{"formula": "K₃BP₂", "sg": "C2/c, monoclinic", "case": "(110)-oriented surface, 12.3 Å thick film", "xc": "HISS", "remark": "doubtful: it includes the strain energy of another functional's geometry", "surface formation energy [J m-2]": 0.2}
{"formula": "RuRh2NiAl4", "sg": "P4mm", "case": "(110) surface, 10.5 Å film", "xc": "r2SCAN", "workfunction [eV]": 4.8}
{"formula": "MoW₅Ir₄Ni₂", "sg": "Cm, monoclinic", "xc": "PBEsol", "E_f [eV per atom]": -0.1}
{"formula": "PdCuZn2", "sg": "Fm-3m", "xc": "LDA", "average DOS within approximately ±0.4 eV of the Fermi level [states/eV per atom]": 0.312}
{"formula": "MgCr₂O₄ (magnesium chromite)", "sg": "I4₁/amd, tetragonal", "case": "Ni replacing Cr (Ni_Cr), site fraction 1/8", "xc": "PBEsol", "remark": "doubtful: the moment doesn't fit the electron count, so bands are partly filled on this k-mesh", "total spin moment per cell [Bohr magnetons]": 1.37, "maximum site-projected spin moment [Bohr magnetons]": 2.677}
{"formula": "YScIrNi", "sg": "F-43m, cubic", "case": "(110)-oriented surface, 9.2 Å thick film", "xc": "HISS", "workfunction [eV]": 3.4}
{"formula": "Y2CoS2Te2O14", "sg": "P-1", "case": "La substituting for Y, 1 in 4", "xc": "PBEsol", "energy of substitution [eV]": 0.1}
{"formula": "Sn₄Ge₄SeSTe₆", "sg": "Pm, monoclinic", "xc": "r2SCAN", "remark": "doubtful", "CBM effective mass [m_e]": 0.29}
{"formula": "NbNiSi", "sg": "P4/nmm, tetragonal", "xc": "HSE06", "remark": "doubtful: it includes the strain energy of another functional's geometry", "E_f [eV per atom]": -0.8}
{"formula": "MgYNi₄", "sg": "F-43m, cubic", "case": "neutral Ni-on-Y antisite defect (Ni_Y), 24-atom supercell, referenced to the pure elements", "xc": "LDA", "remark": "doubtful: it includes the strain energy of another functional's geometry", "E_f [eV]": 3.4}
{"formula": "moissanite-6H (carborundum)", "case": "Pd replacing Si (Pd_Si) (site 3 of 3), site fraction 1/24", "xc": "r²SCAN+rVV10", "computed widest band gap in the vicinity of the Fermi level [eV]": 0.430, "computed gap between the highest occupied and lowest unoccupied levels [eV]": 0.093, "experiment": "undoped SiC (6H, P63mc): band gap = 3.03 eV (0 K, indirect)"}
{"formula": "SrAuP", "sg": "I-4m2, tetragonal", "case": "neutral P-on-Au antisite defect (P_Au), 30-atom supercell, referenced to the pure elements", "xc": "HSE06", "remark": "doubtful: it includes the strain energy of another functional's geometry", "E_f [eV]": 0.7}
{"formula": "FePt₂", "case": "thin (10-10)-oriented layer, thickness ≈ 13 Å, Cr substituted for the outermost Fe", "xc": "r2SCAN", "workfunction [eV]": 5.0}
{"formula": "NbS₂ (niobium(IV) sulfide)", "sg": "P-6m2, hexagonal", "case": "2D form, 2L", "xc": "LDA", "workfunction [eV]": 6.4}
{"formula": "K₂N₂Cl", "sg": "C2/m, monoclinic", "case": "(010)-oriented surface, 12.6 Å thick film", "xc": "r2SCAN", "workfunction [eV]": 1.6}
{"formula": "Pb₃Sn₃SeTe₅", "sg": "P2/m, monoclinic", "case": "neutral Pb vacancy (V_Pb) (next to 2 Se and 4 Te), 24-atom supercell, referenced to the pure elements", "xc": "LDA", "E_f [eV]": 1.2}
{"formula": "RuPt₅", "sg": "P4/mmm, tetragonal", "xc": "PBEsol", "wavenumber of the lowest-lying optical phonon at the Brillouin zone centre (negative if imaginary) [cm^-1]": 54.40}
{"formula": "orthorhombic CaTiO3", "sg": "Pnma", "xc": "rigid-ion Morse (force field)", "average volume per atom [Å3/atom]": 11, "experiment": "volume = 11.18 Å³/atom (diffraction)"}
{"formula": "W₇Mo₅", "sg": "Cmmm, orthorhombic", "case": "neutral W vacancy (V_W) (site 3 of 3), periodic cell with 24 atoms", "xc": "PBEsol+DMFT", "maximum long-time d-shell magnetic moment in the paramagnetic phase [Bohr magnetons]": 0.091, "largest equal-time local magnetic moment of any d shell [Bohr magnetons]": 1.760}
{"formula": "YScO₃ (yttrium orthoscandate)", "sg": "Pmn2₁, orthorhombic", "xc": "HSE06", "G_H [GPa]": 55.74, "modulus of elasticity (Hill average) [GPa]": 149.3, "mixing energy relative to Sc₂O₃ and Y₂O₃ in the Pnma structure [meV per atom]": 34.62, "isotropic Poisson ratio (VRH)": 0.339, "polycrystalline P-wave velocity [km/s]": 6.635, "S-wave velocity of the polycrystalline material [km/s]": 3.274}
{"formula": "Fe₅Zn", "sg": "Cmmm, orthorhombic", "case": "(010)-oriented surface, 11.8 Å thick film", "xc": "MS-PBEl", "average DOS within approximately ±0.2 eV of the Fermi level [states/eV per atom]": 0.786, "electron spin polarization in an energy window around E_F [%]": -33.92, "maximum site-projected spin moment [Bohr magnetons]": 2.854}
{"formula": "CrPdAs", "sg": "Pnma", "case": "(010) surface, 7.5 Å film", "xc": "HSE06", "average DOS within approximately ±0.2 eV of the Fermi level [states/eV per atom]": 0.359, "electron spin polarization in an energy window around E_F [%]": 12.18, "maximum site-projected spin moment [Bohr magnetons]": 3.763}
{"formula": "LiTiSi2O6", "sg": "C2/c", "case": "(110) surface, 12.6 Å film", "xc": "HSE06", "conduction band minimum below the vacuum level [eV]": 2.4}
{"formula": "SnGe₃Te₄", "sg": "R3m, rhombohedral", "case": "neutral Ge-on-Sn antisite defect (Ge_Sn), 32-atom supercell, referenced to the pure elements", "xc": "PBEsol", "E_f [eV]": 0.2}